{"compound": "hafnium", "space_group": "Im-3m", "method": "MS-B86bl", "density of states within about 0.2 eV of the Fermi energy [states/eV per atom]": 1.812, "avg. Fermi velocity vF [10⁵ m/s]": 4.155}
{"compound": "kyanite (Al2SiO5)", "system": "+2% biaxial (001) strain at constant perpendicular cell length", "method": "DFT (r2SCAN)", "average nearest-neighbor distance ⟨dNN⟩ [Å]": 1.725}
{"compound": "C3H6N8", "space_group": "P-1", "method": "DFT-LDA", "theoretical min. direct gap [eV]": 3.902}
{"compound": "Rb2CuNiCl6", "space_group": "P-3m1", "system": "-1% biaxial strain in the (0001) plane", "method": "MGGAC", "remark": "doubtful: the average over energy may be far from the value at the Fermi level itself, and can even change the other way", "density of states within about 0.2 eV of the Fermi energy [states/eV per atom]": 0.479}
{"compound": "Sr3Sc2O7", "space_group": "I4/mmm", "method": "DFT (r2SCAN)", "mass density [g/cc]": 4.412, "average nearest-neighbor distance ⟨dNN⟩ [Å]": 2.192, "unit-cell parameter a [Å]": 4.101, "mean first-shell distance ⟨R⟩ for the Sr site [Å]": 2.821}
{"compound": "AlB2-type tungsten diboride", "method": "optB88-vdW", "θD^el [K]": 546.8}
{"compound": "AgCdAlTe3", "space_group": "Cm", "method": "hybrid DFT (HSE06)", "unit-cell parameter a [Å]": 14.93, "b-axis length [Å]": 4.453, "length of lattice vector c [Å]": 6.481, "mass density [g/cc]": 5.390, "average nearest-neighbor distance ⟨dNN⟩ [Å]": 2.676, "angle between the a and c axes of the conventional cell [degrees]": 115.7}
{"compound": "MnCo3", "space_group": "R-3m", "method": "MEAM (force field)", "cell volume per atom [Å3/atom]": 11.2}
{"compound": "Au2CdSiSe4", "space_group": "Pmn21", "method": "DFT (r2SCAN)", "mass density [g/cc]": 6.843, "average nearest-neighbor distance ⟨dNN⟩ [Å]": 2.380, "unit-cell parameter a [Å]": 8.090, "b-axis length [Å]": 7.524, "length of lattice vector c [Å]": 6.780, "average of the 4 shortest interatomic distances from the Au site [Å]": 2.709}
{"compound": "GdAu6Si2", "space_group": "P4/mmm", "method": "SCAN+rVV10", "remark": "doubtful: it relaxed to a cell whose proportions differ from the given one's by over 8%", "density of states within about 0.2 eV of the Fermi energy [states/eV per atom]": 0.329, "near-EF spin polarization [%]": 3.60, "maximum spin magnetic moment on a single atom [μB]": 6.896}
{"compound": "Rh3PO7", "space_group": "R3m", "system": "on the lattice of Co3PO7", "method": "DFT (PBEsol)", "average nearest-neighbor distance ⟨dNN⟩ [Å]": 1.713, "average of the 5 shortest interatomic distances from the Rh site [Å]": 1.914}
{"compound": "TiFe2Al", "space_group": "P4/mmm", "system": "-2.25% biaxial strain in the (100) plane, other dimensions held", "method": "DFT (PBEsol)", "magnetic moment [μ_B/atom]": 0.11, "experiment": "unstrained TiFe2Al (phase not stated): saturation moment per atom 0.0275 μB (4.2 K)"}
{"compound": "calcium thiogallate", "space_group": "I4/m", "method": "DFT (PBEsol)", "remark": "doubtful", "harmonic mean of the directional hole effective masses [m₀]": 0.787}
{"compound": "In2GaBNP3", "space_group": "P1", "system": "+2% biaxial (010) strain at constant perpendicular cell length", "method": "DFT (r2SCAN)", "theoretical min. direct gap [eV]": 0.383}
{"compound": "Sn9Si7", "space_group": "P3m1", "system": "-0.75% biaxial strain in the (0001) plane", "method": "TASK", "density of states within about 0.4 eV of the Fermi energy [states/eV per atom]": 0.122}
{"compound": "MgBiF6", "space_group": "R-3m", "system": "under 8 GPa pressure", "method": "DFT-LDA", "density of states within about 0.2 eV of the Fermi energy [states/eV per atom]": 0.311}
{"compound": "CuH", "space_group": "P63mc", "method": "hybrid DFT (HSE06)", "theoretical band gap [eV]": 1.58}
{"compound": "Nb2Fe3Ni", "space_group": "R-3m", "system": "spins up-up-down", "method": "DFT (r2SCAN)", "remark": "doubtful", "energy relative to the FM-initialized state [meV per Fe atom]": 158.7}
{"compound": "InSeO3F", "space_group": "P-1", "system": "keeping the ScSeO3F lattice", "method": "MN15", "theoretical min. direct gap [eV]": 6.589, "median energy of optical excitations [eV]": 12.10}
{"compound": "SrAuGe2", "space_group": "Cmcm", "system": "+1% equibiaxial strain in (001)", "method": "MACE-MPA-0 (machine-learned potential)", "elastic strain energy [meV per atom]": 1.044, "mean in-plane stress σ∥ (positive = tensile) [GPa]": 0.697}
{"compound": "IrGe", "space_group": "Pnma", "system": "under 3 GPa pressure", "method": "DFT (r2SCAN)", "cell volume per atom [Å3/atom]": 15.4, "experiment": "IrGe (Pnma) at ambient pressure: volume 15.37 Å³/atom (diffraction)"}
{"compound": "NbRu2Al3", "space_group": "P4/mmm", "system": "+1.12% shear strain between [001] and [100]", "method": "DFT-LDA", "density of states within about 0.2 eV of the Fermi energy [states/eV per atom]": 0.717, "elastic strain energy [meV per atom]": 0.694, "shear stress τ [GPa]": 1.420}
{"compound": "ScTiFe2C", "space_group": "P4/mmm", "method": "PET-OMat-S (machine-learned potential)", "lowest Γ-point phonon frequency excluding acoustic modes (imaginary reported as negative) [cm^-1]": 104.9}
{"compound": "Ba2CaSb2", "space_group": "P-3m1", "method": "DFT (r2SCAN)", "harmonic mean of the directional hole effective masses [m₀]": 0.338, "Voigt–Reuss–Hill shear modulus [GPa]": 8.72, "Young's modulus (Voigt–Reuss–Hill average) [GPa]": 23.77, "C11 [GPa]": 41.89, "C12 [GPa]": 29.28}
{"compound": "Zr5Sn4", "space_group": "P63/mcm", "method": "DFT (PBEsol)", "cell volume per atom [Å3/atom]": 21.7}
{"compound": "HfW2S8", "space_group": "P-3m1", "method": "PET-OMAD-S+D3(BJ) (machine-learned potential)", "remark": "doubtful: it relaxed to a cell whose proportions differ from the given one's by over 8%; without LO-TO splitting", "highest optical phonon frequency at Γ [cm^-1]": 531}
{"compound": "Na2Te5", "space_group": "C2/m", "method": "DFT (r2SCAN)", "remark": "doubtful: the gap is so narrow that the bands may be crossed or inverted", "theoretical band gap [eV]": 0.12}
{"compound": "Au3Ni4", "space_group": "C2/m", "system": "spins alternating (010) planes", "method": "DFT (PBEsol)", "density of states within about 0.4 eV of the Fermi energy [states/eV per atom]": 1.911, "maximum spin magnetic moment on a single atom [μB]": 0.071, "total energy relative to the FM-initialised calculation [meV per Ni atom]": 11.02}
{"compound": "NiAgCu6", "space_group": "P2/m", "system": "at 2.5 GPa", "method": "DFT (r2SCAN)", "largest Cu–ligand distance in the first coordination shell [Å]": 2.663, "ΔV/V [%]": -1.512}
{"compound": "Cu3ZnAl2", "space_group": "Imma", "method": "DFT (r2SCAN)", "unit-cell parameter a [Å]": 4.132, "b-axis length [Å]": 5.952, "length of lattice vector c [Å]": 12.40, "mass density [g/cc]": 6.751, "average nearest-neighbor distance ⟨dNN⟩ [Å]": 2.539, "shortest Zn nearest-neighbour distance [Å]": 2.553}
{"compound": "lead tellurite", "space_group": "P21/c", "method": "DFT (r2SCAN)", "theoretical min. direct gap [eV]": 3.248}
{"compound": "C40 tantalum disilicide", "method": "HSEsol", "theoretical band gap [eV]": 0.00, "experiment": "band gap 0 eV (a metal, no gap)"}